Calculated properties

crystal	space group	system	experimental value	method	remark	E_vac − E_VBM [eV]
PdAs₂O₆ (112̄0)	P3̄1m, no. 162	7.4 Å film	-	DFT-r2SCAN	-	6.79
CoCl₃	R3̄, no. 148	2D form, 3 layers	-	rev-vdW-DF2	-	6.70
GdNaSe₂ (112̄0)	R3̄m, no. 166	6.2 Å film	-	DFT-PBEsol	-	4.32
ScAl5N6	P31m	(10-10) surface, 14.3 Å film	-	HISS	-	7.12
MnCoLa₂O₆ (112̄0)	R3̄, no. 148	8.2 Å film	-	DFT-r2SCAN	-	4.91
Sb₂S₂Te	R3̄m, no. 166	2D form, 2 layers	-	rMS-RPBEl	-	5.70
PbCs₂BrI₃ (001)	Immm, no. 71	9.5 Å film	-	DFT-PBEsol	-	4.88
ordered CdS₀.₆Se₀.₄ (100)	Immm, no. 71	3.9 Å film	-	DFT (LDA)	-	5.76
RuSe₂	C2/m, no. 12	2D form, 2 layers	-	HSE06+D3	-	5.50
SnHf₂Se₆	C2/m, no. 12	2D form, 1 layer	-	HSE06+D3	-	6.36
HgK₂GeSe₄ (100)	I4̄2m, no. 121	15.9 Å film	-	DFT-r2SCAN	-	5.71
N2S3Cl2	-	sheet	-	DFT (LDA)	doubtful	6.38
PbCa₃H₂ (110)	Cmcm, no. 63	13.9 Å film	-	DFT-r2SCAN	-	2.92
CdInPS	R3m	(11-20) surface, 8.3 Å film	-	AM05	-	5.57
Cd2SeTe	Pmn21	(100) surface, 4.5 Å film	-	HSE06@PBE	-	6.06
InSbTe3	Pnma	sheet, 1 layer	-	HSE06+D3(BJ)	-	5.21
ordered MoS₀.₅Se₀.₅Te	-	2D form	-	r²SCAN+D3(BJ)	doubtful	5.33
CoSb₂O₃Br₂	P1̄, no. 2	2D form, 2 layers	-	rVV10	not the ground state	5.48
InBr3	C2/m	sheet, 3 layers	-	HSE06+D3	-	8.13
LaFI₂	P6₃/mmc, no. 194	2D form, 1 layer	-	HSE06+D3	-	7.17
Al₂Ga₃NP₄ (010)	Cm, no. 8	3.7 Å film	-	PBEsol+D3(BJ)	-	5.81
KZnP	P63/mmc	(11-20) surface, 10.1 Å film	-	r²SCAN+rVV10	-	4.09
SrGe₂As₂	R3̄m, no. 166	2D form, 1 layer	-	HSEsol	-	4.67
anatase TiO₂ (101)	I4₁/amd, no. 141	14.0 Å film	ionisation energy 8.07 eV ((101) face, photoelectron spectroscopy)	TASK	-	7.75